Calculated properties

tetragonal SMoO$_6$ (P42$_1$2); DFT-LDA; harmonic mean of the directional hole effective masses: 0.441 m_0
hexagonal ordered W$_{0.5}$Mo$_{0.5}$S$_2$ (P$\bar{6}$m2), (0001) biaxial strain, ε = +1.5%; PET-OMat-S+D3(BJ) (machine-learned potential) (remark: without LO-TO splitting); highest Γ-point phonon frequency: 456 cm⁻¹
tetragonal Gd$_2$MnCoPb$_2$ (P$\bar{4}$m2); DFT (PBEsol); magnetic moment per atom: 3.08 Bohr magnetons per atom
cubic antiperovskite Ca3GeO (Pm-3m); hybrid DFT (HSE06); calculated minimum direct band gap: 0.555 eV [measured: Ca3GeO (Imma): optical gap = 0.8 eV (from a Tauc plot for a direct gap, at room temperature, by diffuse reflectance, on a pressed powder)]